Crystal, Space group, Case, Method, Remark, Highest zone-center phonon frequency [cm-1], lab value
rock-salt lead(II) telluride, "Fm3̄m, no. 225", -, DFT-PBEsol, without LO-TO splitting, 44, "highest zone-centre phonon 25.81 cm⁻¹ (rocksalt, single crystal, 100 K, inelastic neutron scattering)"
FeNiO2, P4/mmm, -, DFT-PBE, without LO-TO splitting, 405, -
trigonal AuCuSb₂, "P3̄m1, no. 164", -, PET-OMat-S (machine-learned potential), without LO-TO splitting, 178, -
SnPb5Si2, P3m1, -, DFT-PBE, without LO-TO splitting, 408, -
orthorhombic Sr₂ZrHfO₆, "Pmm2, no. 25", -, SevenNet-l3i5 (machine-learned potential), without LO-TO splitting, 746, -
trigonal HfSSe, "P3̄m1, no. 164", pressure: 2 GPa, rev-vdW-DF2, without LO-TO splitting, 323, -
wurtzite aluminium antimonide, -, (0001)-plane biaxial strain: -1.5%, DFT-PBEsol, without LO-TO splitting, 325, unstrained AlSb (F-43m): highest zone-centre phonon 319 cm⁻¹ (infrared reststrahlen reflectivity)
rhombohedral SnGe₂N₄, "R3m, no. 160", -, PET-MAD-S 1.6 (machine-learned potential), without LO-TO splitting, 877, -
cubic Ca₃Ga, "Fm3̄m, no. 225", -, DFT (LDA), without LO-TO splitting, 195, -
orthorhombic Hf₂ZrTiO₈, "C222, no. 21", (001)-plane biaxial strain: +1%, DFT (r2SCAN), without LO-TO splitting, 830, -
cubic calcium boride, "Pm3̄m, no. 221", -, CHGNet 0.3.0 (machine-learned potential), without LO-TO splitting, 1320, "highest zone-centre phonon 1291 cm⁻¹ (13 K, Raman scattering)"
rhombohedral SnSc₂Te₄, "R3̄m, no. 166", -, rVV10, without LO-TO splitting, 225, -
hexagonal indium(II) telluride, "P6₃/mmc, no. 194", -, PBE+D3(BJ), without LO-TO splitting, 202, -
spinel ZnSc₂O₄, -, -, MACE-MPA-0 (machine-learned potential), without LO-TO splitting, 603, -
C, Fd-3m, +0.5% biaxial strain in the (111) plane, PET-OMat-S (machine-learned potential), without LO-TO splitting, 1246, "unstrained C (diamond, Fd-3m): highest zone-centre phonon 1332 cm⁻¹ (single crystal, T2g, Raman)"
rhombohedral GaAl₄P₄As, "R3m, no. 160", -, SevenNet-0 (machine-learned potential), without LO-TO splitting, 406, -